{"compound": "monoclinic S₂Cl₂·H₂O", "space_group": "P2₁", "method": "r²SCAN+D4", "calculated direct gap Eg^dir [eV]": 2.96}
{"compound": "tetragonal LiAgAl₂S₄", "space_group": "I-4", "method": "HSE", "calculated direct gap Eg^dir [eV]": 4.15}
{"compound": "tetragonal LuBiO₂I₂", "space_group": "P4mm", "method": "HSE", "calculated direct gap Eg^dir [eV]": 3.22}
{"compound": "tetragonal Rb₂HfO₂F₂", "space_group": "I4/mmm", "method": "HSE", "calculated direct gap Eg^dir [eV]": 5.25, "ρ [g/cm3]": 5.65}
{"compound": "orthorhombic Lu₂BeO₄", "space_group": "Pnma", "method": "r²SCAN", "calculated direct gap Eg^dir [eV]": 4.36}
{"compound": "cubic KCaP", "space_group": "F-43m", "method": "r²SCANh", "calculated direct gap Eg^dir [eV]": 2.45, "ρ [g/cm3]": 1.98, "energy above the convex hull of competing phases [meV per atom]": 186}
{"compound": "tetragonal LaAcCr₂O₆", "space_group": "P4₂/mnm", "method": "r²SCAN+rVV10", "calculated direct gap Eg^dir [eV]": 2.33}
{"compound": "tetragonal K₂NaNiF₆", "space_group": "I4/mmm", "method": "r²SCAN+U", "calculated direct gap Eg^dir [eV]": 1.21}
{"compound": "orthorhombic RbMn₂AlO₆", "space_group": "Cmcm", "method": "HSE", "calculated direct gap Eg^dir [eV]": 4.23}
{"compound": "monoclinic Rb₃ZnP₂H", "space_group": "Cm", "method": "r²SCAN", "calculated direct gap Eg^dir [eV]": 1.76}
{"compound": "orthorhombic K₂CuVS₄", "space_group": "Fddd", "method": "r²SCAN", "calculated direct gap Eg^dir [eV]": 1.40}
{"compound": "tetragonal KCu₂NbS₄", "space_group": "P-42m", "method": "HSEsol", "calculated direct gap Eg^dir [eV]": 3.07, "ρ [g/cm3]": 2.90}
{"compound": "tetragonal Cu₂HgHfTe₄", "space_group": "P-42m", "method": "HSEsol", "calculated direct gap Eg^dir [eV]": 1.56, "bandgap calculated with spin–orbit coupling (SOC) [eV]": 1.41, "ρ [g/cm3]": 7.30, "energy above the convex hull of competing phases [meV per atom]": 30}
{"compound": "trigonal La₃Ni₂TaO₉", "space_group": "P-3m1", "method": "r²SCAN+U", "calculated direct gap Eg^dir [eV]": 3.06}
{"compound": "rhombohedral antimony tritelluride", "space_group": "R-3m", "method": "HSE", "calculated direct gap Eg^dir [eV]": 0.44}
{"compound": "GaBS3", "space_group": "Cc", "method": "r²SCANh", "calculated direct gap Eg^dir [eV]": 3.33, "ρ [g/cm3]": 3.35}
{"compound": "orthorhombic TlCuHfSe₃", "space_group": "Cmcm", "method": "HSE", "calculated direct gap Eg^dir [eV]": 1.28}
{"compound": "tetragonal AgCeNSe", "space_group": "P4/nmm", "method": "HSE", "calculated direct gap Eg^dir [eV]": 1.62}
{"compound": "triclinic Cd(OH)₂·4H₂O", "space_group": "P1", "method": "r²SCAN+rVV10", "calculated direct gap Eg^dir [eV]": 3.44}
{"compound": "β-MnO2", "space_group": "P42/mnm", "method": "r²SCAN+U+rVV10", "calculated direct gap Eg^dir [eV]": 1.04, "observed": "band gap 0.26 eV (powder)"}
{"compound": "ScZr2TaO8", "space_group": "I-42m", "method": "HSE", "calculated direct gap Eg^dir [eV]": 5.79}
{"compound": "CsKBa2F6", "space_group": "P21/m", "method": "r²SCAN", "calculated direct gap Eg^dir [eV]": 6.75}
{"compound": "Ba2AsI", "space_group": "R-3m", "method": "HSE", "calculated direct gap Eg^dir [eV]": 1.81}
{"compound": "Y2Cr2O7", "space_group": "Fd-3m", "method": "HSE", "calculated direct gap Eg^dir [eV]": 2.22}